Calculated properties

| Compound | Space group | Case | expt. | Theory | Result |
|---|---|---|---|---|---|
| Ru2B3 | P6_3/mmc, No. 194 | at 15 GPa | Ru2B3 (P63/mmc) at ambient pressure: volume = 9.36 Å³/atom (diffraction) | PET-MAD-S 1.6 (machine-learned potential) | average volume per atom 9.0 Å³ per atom |
| Rh2Au | P-3m1, No. 164 | - | - | PET-OMat-S (machine-learned potential) | Hill shear modulus 71.00 GPa; VRH Young's modulus 189.4 GPa; elastic stiffness constant C11 312.6 GPa; elastic stiffness constant C12 145.3 GPa; elastic stiffness constant C13 129.8 GPa; elastic stiffness constant C33 278.7 GPa |
| ordered Hf0.5Ti0.5Si2 | F222, No. 22 | (001) biaxial strain, ε = -1.2% | - | r2SCAN meta-GGA | average volume per atom 14.7 Å³ per atom |
| Ir2Co7Ni | P3m1, No. 156 | - | - | DFT (PBEsol) | average volume per atom 11.4 Å³ per atom |